Calculated properties

HSE06@PBE predicts that GeSi3 in No. 115 (+2% biaxial strain in the (100) plane, other dimensions held) has a calculated smallest direct gap of 1.126 eV. PET-OMat-S (machine-learned potential) gives CaMgCo2Al8 in Cmmm a bulk modulus of 65 GPa. PET-OMAD-S (machine-learned potential) gives ScAlN2 in No. 123 an elastic constant C44 of 184.3 GPa. MACE-MPA-0 (machine-learned potential) predicts that Nb4ZnPbC2 in P-6m2 has an elastic constant C44 of 50.82 GPa. LDA predicts that a sheet of Mo2SeS3 (+1.2% uniaxial strain along a shortest lattice vector) (remark: doubtful) has a hole mass (harmonic mean over directions) of 0.587 m_e. r2SCAN predicts that FeNi in No. 221 has a density of states within about 0.2 eV of the Fermi level of 1.322 states/eV per atom, a mean Fermi velocity of 3.123 10⁵ m/s, a spin polarisation near the Fermi level of -78.93 % and a largest spin moment on one atom of 3.103 μB. Experimentally, FeNi (alloy, Fm-3m) has an ordered moment of 2.6 μB (for Fe, neutron diffuse scattering). LDA predicts that SrAl4 in No. 139 (+1.6% biaxial strain in the (100) plane) has a density of states within about 0.2 eV of the Fermi level of 0.280 states/eV per atom, an energy relative to the unstrained cell of 3.428 meV/atom and a mean in-plane stress, positive in tension of 1.616 GPa. PBE gives HfMoN2 in No. 164 (-0.8% biaxial strain in the (10-10) plane) (remark: doubtful: the k-mesh, or the interpolation on it, may be too coarse) a density of states within about 0.2 eV of the Fermi level of 0.288 states/eV per atom and a mean Fermi velocity of 3.427 10⁵ m/s. PBEsol gives K2CoTiO4 in Pmm2 a longest distance from K to its first shell of neighbours of 3.108 Å. PBEsol gives CdZrH6 in R-3m a density of states within about 0.2 eV of the Fermi level of 0.190 states/eV per atom. PBE gives VWO5 in No. 31 (no spin) a density of states within about 0.4 eV of the Fermi level of 0.353 states/eV per atom and an energy relative to the ferromagnetic start of 151.8 meV per V atom. r2SCAN gives HfZrTi2S8 in C222 a density of 3.900 g/cm³, a mean distance to the nearest neighbour of 2.440 Å, a lattice constant a of 7.006 Å, a lattice constant b of 10.79 Å, a lattice constant c of 7.006 Å and a mean distance from the S site to its 3 nearest neighbours of 2.478 Å. PET-OMat-S+D3(BJ) (machine-learned potential) gives a sheet of ZrSnSe4 a lowest optical phonon at the zone centre (negative if imaginary) of 20.21 cm⁻¹. PBE gives SrAgSeH in No. 129 a bulk modulus of 44 GPa. GFN1-xTB (tight binding) gives Sn4ZrGe3 in No. 156 a lowest optical phonon at the zone centre (negative if imaginary) of -43.28 cm⁻¹. WC gives AsVO4 in No. 63 a largest spin moment on one atom of 1.451 μB. MACE-MPA-0 (machine-learned potential) gives chalcopyrite AgGaTe2 a shear modulus (Hill average) of 14.39 GPa, a Young's modulus (Hill average) of 38.22 GPa, an elastic constant C11 of 48.81 GPa, an elastic constant C12 of 30.89 GPa, an elastic constant C13 of 31.65 GPa and an elastic constant C33 of 47.09 GPa. PBEsol gives β-tridymite SiO2 in No. 194 (+0.8% uniaxial strain along [0001]) a volume of 17.2 Å³/atom. As measured, unstrained SiO2 (P63/mmc) has a volume of 15.23 Å³/atom (diffraction). LDA gives Nb4CrN5 in No. 166 a formation energy of -1.27 eV/atom. PBE predicts that HfZrNb2O8 in No. 10 (-1.5% uniaxial strain along [010]) has a longest distance from Nb to its first shell of neighbours of 2.186 Å and a mean transverse strain of 0.625 %. LDA gives a sheet of Re2S3Se (on the lattice of W2S3Se) a mean distance to the nearest neighbour of 2.402 Å, a height between the outermost atoms of 3.395 Å and a mean distance from the Re site to its 6 nearest neighbours of 2.433 Å. PBEsol predicts that MgCoGeO4 in Imma (remark: without LO-TO splitting) has a highest zone-center phonon frequency of 664 cm-1. PBEsol predicts that hexagonal Rb3Bi has a formation energy of -0.27 eV/atom. PBE gives HfGeO4 in No. 113 a mean electron effective mass of 0.43 m_e.